Li(N2H4)2(BH4) (Pca21): theory against experiment

Volume: lab: 8.31 Å³/atom (298 K, diffraction) | calculated: r²SCAN+rVV10 7.67 Å³/atom